Simulation summary

crystal & symmetry & system & theory & remark & result & lab value \\
\hline
Ag3Sc2Mg2 & R-3m, rhombohedral & - & OFR2 & doubtful: it includes the strain energy of another functional's geometry & E_f -0.2 eV/atom & - \\
BaNaSF & P4/nmm, tetragonal & - & r2SCAN meta-GGA & - & lattice parameter a 4.317 Å; cell parameter along the c axis 9.683 Å; density ρ 3.889 g cm⁻³; mean nearest-neighbour (NN) spacing 2.701 Å; shortest Ba–X distance (X in the first shell) 2.639 Å; longest Ba–X distance (X = first-shell neighbor) 2.639 Å & - \\
MgHgZn3Te5 & R3m & - & rev-vdW-DF2 & - & calculated minimum direct band gap 0.353 eV & - \\
Mo2TaSiC4 & P3m1, trigonal & - & TM & - & density of states within about 0.2 eV of the Fermi energy 0.123 states/eV per atom & - \\
Sc2InGaN4 & P4mm & - & PET-OMAD-S+D3(BJ) (machine-learned potential) & - & E_f -1.1 eV/atom & - \\
AgCoTe4 & P2/m, monoclinic & under 0.5 GPa & HISS & - & wavenumber of the lowest-lying optical phonon at the Brillouin zone centre (negative if imaginary) 63.99 cm^-1 & - \\
Pt3SeS3Te2 & P3m1, trigonal & (0001) plane strained biaxially by +2.4%, remaining dimensions unchanged & optB88-vdW & - & density of states within about 0.2 eV of the Fermi energy 0.401 states/eV per atom & - \\
SnAgSr & P63/mmc, hexagonal & - & SOGGA & - & E_f -0.5 eV/atom & - \\
InGa2Al3As6 & P3m1 & on the lattice of InGa2Al3P6 & r2SCAN+D3(BJ)-ATM & doubtful & direction-averaged optical dielectric constant 9.052; long-wavelength refractive index n∞ averaged over polarisation directions 3.009 & - \\
Al3PtRu2 & P4/mmm, tetragonal & - & DFT (PBEsol) & - & E_f -0.8 eV/atom & - \\
Zn2RuLa3 & P4/mmm, tetragonal & -2.4% equibiaxial strain in (001) & DFT (PBEsol) & - & average volume per atom 24 Å3/atom & - \\
PtFrCl6 & R-3m, rhombohedral & - & r2SCAN meta-GGA & - & bulk elastic modulus 13 GPa & - \\
ordered InP0.2Sb0.8 & R3m, rhombohedral & - & r2SCAN meta-GGA & - & lattice parameter a 4.547 Å; cell parameter along the c axis 55.72 Å; density ρ 5.453 g cm⁻³; mean nearest-neighbour (NN) spacing 2.750 Å; shortest In–X distance (X in the first shell) 2.565 Å; longest In–X distance (X = first-shell neighbor) 2.846 Å & - \\
KCl2 & I4/mmm, tetragonal & - & AFQMC & - & cohesive energy (E_coh) 2.700 eV/atom & - \\
CuAu-ordered AlCuSe2 & P-4m2, tetragonal & uniaxial [110] strain of -1.6% & rVV10 & - & average volume per atom 22 Å3/atom & unstrained AlCuSe2 (I-42d): volume = 21.54 Å³/atom (diffraction) \\
InHBr & Immm & - & HSE06 hybrid DFT & - & calculated minimum direct band gap 2.184 eV & - \\
Al2TaTi3N2 & P3m1, trigonal & - & DFT (PBEsol) & - & E_f -1.2 eV/atom & - \\
Cd4Co & I4/m & +1.5% biaxial strain in the (001) plane & DFT (PBEsol) & - & strain perpendicular to the (001) plane -1.304 % & - \\
In2Ba3As3P & C2, monoclinic & - & r2SCAN+D4 & - & E_f -1.1 eV/atom & - \\
Al2SSe2 & Imm2 & on the lattice of Ga2SSe2 & DD-PBE0 & - & calculated bandgap 3.6 eV & - \\
Sc2Se & P4/nmm, tetragonal & - & TM & - & E_f -1.1 eV/atom & - \\
Heusler LuCu2In & Fm-3m & - & r2SCAN+SOC & - & density of states within about 0.2 eV of the Fermi energy 0.316 states/eV per atom; Fermi-surface average of vF 7.426 10⁵ m/s & - \\
ordered Sn0.125Ge0.125Si0.75 & Cm, monoclinic & - & DFT-LDA & - & E_f 0.1 eV/atom & - \\
PdSrO3 & C2/m, monoclinic & - & PBEsol0 & - & calculated bandgap 3.8 eV & - \\
AcSBr & P4/nmm, tetragonal & - & DFT (PBEsol) & - & average volume per atom 31 Å3/atom & - \\
PtTiS3Se & P3m1, trigonal & - & r2SCAN+D3(BJ) & - & density of states within about 0.2 eV of the Fermi energy 0.604 states/eV per atom; degree of spin polarisation around EF 43.27 %; largest atomic spin magnetic moment 0.230 μ_B & - \\
CdZn4Se4Te & Imm2 & - & MACE-MPA-0+D3(BJ) (machine-learned potential) & - & Voigt–Reuss–Hill shear modulus 18.98 GPa; VRH Young's modulus 51.21 GPa; polycrystalline Poisson's ratio ν (Hill average) 0.349; longitudinal sound velocity vl (polycrystalline) 3.882 km s⁻¹; aggregate shear-wave velocity VS 1.869 km s⁻¹; Debye temperature from elastic wave velocities 214.0 K & - \\
Mg4As2O & I4/mmm & - & DFT-LDA & - & bulk elastic modulus 85 GPa & - \\
Ag3CuAu2Sn2 & Amm2 & - & DFT (PBEsol) & without LO-TO splitting & highest optical phonon frequency at Γ 165 cm^-1 & - \\
TiZrZn2 & Fm-3m & - & MACE-MPA-0 (machine-learned potential) & - & longitudinal sound velocity vl (polycrystalline) 4.781 km s⁻¹; aggregate shear-wave velocity VS 2.400 km s⁻¹; Debye temperature from elastic wave velocities 311.2 K & - \\
MnNbTa & Imma, orthorhombic & - & r2SCAN meta-GGA & doubtful & E_f 0.1 eV/atom & - \\
ThAg2Rb2O4 & C2/m, monoclinic & - & r2SCAN+D4 & - & wavenumber of the lowest-lying optical phonon at the Brillouin zone centre (negative if imaginary) 51.36 cm^-1; direction-averaged optical dielectric constant 4.056; long-wavelength refractive index n∞ averaged over polarisation directions 2.014 & - \\